Computed values

AlLa3Te6 (P21212) / r2SCAN meta-GGA / theoretical minimum direct energy gap: 0.52 eV
Sr3SiO (P63/m), no spin / HSE06 hybrid DFT / theoretical minimum direct energy gap: 1.55 eV / density: 3.92 g/cm^3 [lab value: Sr3SiO (Pnma): optical gap = 0.84 eV (from a Tauc plot for a direct gap, at room temperature, by diffuse reflectance, on a pressed powder)]
Li2WO4 (Fd-3m) / HSE06 hybrid DFT / theoretical minimum direct energy gap: 6.39 eV
Li3InSiSe5 (Pna21) / HSE06 hybrid DFT / theoretical minimum direct energy gap: 3.08 eV / theoretical energy gap including spin-orbit interaction: 2.99 eV
CuInMo2O8 (C2/m) / HSE06 hybrid DFT / theoretical minimum direct energy gap: 2.63 eV / theoretical energy gap including spin-orbit interaction: 2.53 eV
AlGaNa2Se4 (I-42m) / HSEsol / theoretical minimum direct energy gap: 3.25 eV / theoretical energy gap including spin-orbit interaction: 3.03 eV / density: 4.26 g/cm^3 / ΔE vs. competing phases: 9 meV per atom
Ba2LiMg4O24P4TlW2 (C2/m) / HSE06 hybrid DFT / theoretical minimum direct energy gap: 4.03 eV / theoretical energy gap including spin-orbit interaction: 4.00 eV
BaHfNaO6Sb (P42/mmc) / HSE06 hybrid DFT / theoretical minimum direct energy gap: 5.36 eV / density: 6.95 g/cm^3 / ΔE vs. competing phases: 22 meV per atom
CsAg3I4 (C2/m) / r2SCAN+rVV10 / theoretical minimum direct energy gap: 2.19 eV
HfV2O7 (hafnium pyrovanadate) (R-3m) / HSE06 hybrid DFT / theoretical minimum direct energy gap: 4.04 eV
Ba4HfO6 (R-3c) / HSE06 hybrid DFT / theoretical minimum direct energy gap: 4.51 eV / theoretical energy gap including spin-orbit interaction: 4.50 eV
C3Lu2Y2 (I-4) / HSE06 hybrid DFT / theoretical minimum direct energy gap: 1.12 eV / theoretical energy gap including spin-orbit interaction: 1.10 eV
Mg6O9V2 (P-31m) / HSE06 hybrid DFT / theoretical minimum direct energy gap: 2.88 eV / density: 3.95 g/cm^3 / ΔE vs. competing phases: 51 meV per atom
Mo2SiO8 (C2221) / HSE06 hybrid DFT / theoretical minimum direct energy gap: 2.46 eV / theoretical energy gap including spin-orbit interaction: 2.35 eV
YWN3 (Pna21) / HSE06 hybrid DFT / theoretical minimum direct energy gap: 2.20 eV
O4PbTh (P2/c) / HSE06+D3 / theoretical minimum direct energy gap: 3.09 eV / theoretical energy gap including spin-orbit interaction: 2.92 eV / density: 10.06 g/cm^3 / ΔE vs. competing phases: 50 meV per atom
Ac2S2Te (P63/mmc) / HSE06 hybrid DFT / theoretical minimum direct energy gap: 3.33 eV / theoretical energy gap including spin-orbit interaction: 2.90 eV
CaCs6Ge8 (Pa-3) / HSE06 hybrid DFT / theoretical minimum direct energy gap: 2.29 eV / theoretical energy gap including spin-orbit interaction: 2.22 eV
orthorhombic arsenic pentoxide / HSE06 hybrid DFT / theoretical minimum direct energy gap: 3.94 eV / theoretical energy gap including spin-orbit interaction: 3.94 eV
Ag2CuPS4 (I-42m) / HSE06 hybrid DFT / theoretical minimum direct energy gap: 1.70 eV / density: 4.45 g/cm^3
Hg3SeTe2 (C2) / r2SCANh / theoretical minimum direct energy gap: 1.56 eV / density: 8.27 g/cm^3 / ΔE vs. competing phases: 32 meV per atom
Ga4Se7Sr (Pmn21) / HSE06 hybrid DFT / theoretical minimum direct energy gap: 2.77 eV
Cd2F9H6N3Zn4 (Pmn21) / HSEsol / theoretical minimum direct energy gap: 4.58 eV / theoretical energy gap including spin-orbit interaction: 4.58 eV / density: 4.04 g/cm^3 / ΔE vs. competing phases: 29 meV per atom
MoS2 (P-62c) / HSE06 hybrid DFT / theoretical minimum direct energy gap: 1.81 eV